Simulation summary

V7Ru (space group Im-3m) by MACE-MPA-0 (machine-learned potential) → Voigt–Reuss–Hill shear modulus 65.14 GPa, Young's modulus E in the Hill approximation 176.9 GPa, elastic stiffness c11 324.0 GPa, elastic stiffness c12 148.6 GPa, elastic stiffness c44 53.31 GPa, Hill-averaged Poisson ratio 0.358
In3As2P (space group I-4m2) by DFT (PBEsol) → volume 27.3 Å³/atom
ScTiN (space group P-6m2) by PET-OMat-S (machine-learned potential) → Voigt–Reuss–Hill shear modulus 61.75 GPa, Young's modulus E in the Hill approximation 157.3 GPa, elastic stiffness c11 264.6 GPa, elastic stiffness c12 77.40 GPa, elastic stiffness c13 38.03 GPa, elastic stiffness c33 218.4 GPa
ordered KLiS0.5Te0.5 (space group P4mm) by PET-OMAD-S (machine-learned potential) → highest Gamma-point phonon wavenumber of the calculated cell 397.1 1/cm
SnSi5C6 (space group P3m1) by PET-OMat-S+D3(BJ) (machine-learned potential) → volume 11.2 Å³/atom
TiRhAu (space group C2/c), cell parameters taken from TiRhCu by SG4 → theoretical band gap E_g 0.00 eV
NaCd2AlS4 (space group I-42m) by vdW-DF3-opt2 → theoretical band gap E_g 1.81 eV
As2O3 (space group P31c), at a pressure of 7.5 GPa by DFT (PBEsol) (remark: without LO-TO splitting) → highest phonon wavenumber at q = 0 (without LO–TO splitting) 705 1/cm; vs observed: As2O3 (P21/c) at ambient pressure: highest zone-centre phonon 814 cm⁻¹ (Raman)
In4SnSb (space group P4mm) by OFR2 → volume 27.0 Å³/atom
HfTaNbIr (space group F-43m) by SevenNet-l3i5 (machine-learned potential) → lowest optical-branch frequency at the BZ center (negative for an imaginary mode) 52.55 1/cm
FrCs2K3Br6 (space group C2/m) by hybrid DFT (HSE06) (remark: doubtful: it includes the strain energy of another functional's geometry) → mixing energy relative to FrKBr2 and CsKBr2 in the R-3m structure 0.324 meV per atom
ordered Ba0.25Sr0.5Ca0.25Se (space group Cmmm), +1.5% (010) biaxial strain by DFT (r2SCAN) → strain energy 4.562 meV per atom, mean in-plane normal stress in the tension-positive convention 1.509 GPa
10H-SiC (space group P3m1), -1% uniaxial strain along [0001] by DFT (r2SCAN) → low-frequency dielectric constant 9.9; vs observed: unstrained SiC (4H, P63mc): static permittivity 10.2
TiTa3 (space group C2/m) by SevenNet-l3i5 (machine-learned potential) → highest Gamma-point phonon wavenumber of the calculated cell 189.1 1/cm
Ta2TiWC2 (space group P3m1) by MACE-MPA-0 (machine-learned potential) → E_f -0.51 eV/atom
B3PAsSb (space group P3m1), -1.6% uniaxial strain along [0001] by MACE-MPA-0 (machine-learned potential) → strain energy 2.781 meV per atom, uniaxial stress (tension positive) -3.860 GPa